compound, space group, case, method, volume [Å³/atom], lab value
As2BeGe2P2Zn, P1, -, PBEsol, 19.6, -
Au2Sc3Zn3, P-62m, -, HSE12s, 19.4, -
ordered AlP0.75Sb0.25, Amm2, uniaxial strain ε = -3.6% along [100], r2SCAN, 22.1, -
ordered MgS0.8Te0.2, I-4m2, +2.25% isotropic strain within the (001) plane, HSE06, 24.8, -
MoNb3W, Cmcm, -, PET-OMAD-S (machine-learned potential), 16.7, -
Au2TlBiCl6, R-3, -, MACE-MPA-0 (machine-learned potential), 33.2, -
PdSn2Ti6, P-62m, -, PBEsol, 17.6, -
stannite Cu2GeS4Zn, -, -, PBEsol, 18.2, -
α-Ti, P63/mmc, -2.4% isotropic strain within the (10-10) plane, vdW-DF, 17.4, unstrained Ti (P63/mmc): volume = 17.64 Å³/atom (diffraction)
Pb7S3Se4, R3m, -, PET-OMAD-S (machine-learned potential), 27.2, -
B4Ta, P63/mmc, -, LDA, 8.4, -
CaN2, I4/mmm, -, PBEsol, 12.4, -
ordered ZrSe1.75S0.25, Cm, -, HSE06+D3(BJ), 23.9, -
ordered Sn0.6Si0.3Ge0.1, R3m, uniaxial strain ε = +0.5% along [11-20], r2SCAN, 29.1, -
AuBi3O6, P2/m, -, r2SCAN, 15.5, -
MoO8V2, Cmm2, uniaxial strain ε = -0.75% along [010], PBEsol, 12.9, unstrained MoO8V2 (Cmm2): volume = 13.18 Å³/atom (diffraction)
Lu2MgO6Rh, R-3, -, HSE06, 11.6, -
AgCu2I4, P-42m, +1.2% isotropic strain within the (001) plane, HSE06, 33.4, -
zinc-blende HgTe, -, -, SG4, 34.6, volume = 34.01 Å³/atom (diffraction)
Zr2SiGeO8, I-4m2, -, r2SCAN, 11.4, -
Co3Cr2FeTa6, Immm, -, PBEsol, 14.1, -
ordered Si0.5Ge0.125Sn0.375, Cmm2, -, LDA, 24.4, -
K2S4ZnZr, P2/m, -, LDA, 21.3, -
HgMg4O6Zn, C2/m, -, PBEsol+D3(BJ), 10.1, -